First-principles data

tetragonal SiS2 / optB88-vdW / C44: 42.82 GPa / Poisson's ratio (Hill): 0.229 / longitudinal sound velocity vl (polycrystalline): 5.205 km s⁻¹ / shear sound speed (polycrystalline): 3.086 km s⁻¹ / elastic Debye temperature θD: 363.6 K
cubic ZnS / DFT-HSE06 / electron effective mass: 0.20 m0; vs experimental value: electron mass 0.2 m_e (infrared cyclotron resonance in pulsed fields)
Ti4GaCuZn6 intermetallic (P2/m, monoclinic), m/n superlattice, m = 1, n = 1 / DFT-PBEsol / magnetic moment per atom: 0.3 μ_B/atom
CsGdSeS (P2/c, monoclinic), m/n superlattice, m = 2, n = 2 / DFT-r2SCAN (remark: doubtful) / electron effective mass: 0.46 m0
ordered Zr0.5Ti0.5Ni2 (Cmmm, orthorhombic) / DFT-PBEsol / formation energy from the elements: -0.4 eV atom⁻¹
beta-MoGe2 / DFT-HSE06 / volume: 15 Å3/atom; vs experimental value: MoGe2 (Pnma): volume 15.65 Å³/atom (diffraction)
L21 TaCo2Al / DFT-PBEsol / near-Fermi-level density of states (DOS, window half-width ≈ 0.4 eV): 0.529 states/eV per atom / spin polarization ratio near the Fermi energy: 1.84 % / Hill shear modulus: 107.4 GPa / Hill-averaged Young's modulus: 276.8 GPa / C11: 321.8 GPa / C12: 166.8 GPa
B2 TaW / DFT-PBEsol / formation energy from the elements: -0.1 eV atom⁻¹
MnIr3 intermetallic (P63/mmc, hexagonal) / MS2 (remark: not the ground state; doubtful: it includes the strain energy of another functional's geometry) / formation energy from the elements: -0.1 eV atom⁻¹
Co2AgAl intermetallic (P4/mmm, tetragonal) / DFT (LDA) / formation energy from the elements: 0.0 eV atom⁻¹
Nb2Ir3Ru3 intermetallic (P-3m1, trigonal), m/n superlattice, m = 2, n = 2 / DFT-r2SCAN / volume: 15 Å3/atom
niobium aluminum antimonide Nb6AlSb (Pm-3, cubic), m/n superlattice, m = 1, n = 1 / DFT-r2SCAN / near-Fermi-level density of states (DOS, window half-width ≈ 0.4 eV): 1.040 states/eV per atom
tetragonal BaTiO3 / DFT-r2SCAN / reflectivity at 589 nm: 19.00 % / refractive index n (λ = 589 nm): 2.545 / k (589 nm): 0.000 / refractive index n (λ = 193 nm): 1.893 / k (193 nm): 0.747; vs experimental value: refractive index 2.365 (at 546 nm)
Mg2Zn2S2SeTe (Pm, monoclinic), m/n superlattice, m = 2, n = 2 / PET-OMat-S (machine-learned potential) / formation energy from the elements: -0.9 eV atom⁻¹
ruthenium boride RuB2 (Pmmn, orthorhombic) / DFT-HSE06 (remark: doubtful: it includes the strain energy of another functional's geometry) / formation energy from the elements: -0.4 eV atom⁻¹
YCu4In intermetallic (F-43m, cubic) / DFT-r2SCAN / formation energy from the elements: -0.3 eV atom⁻¹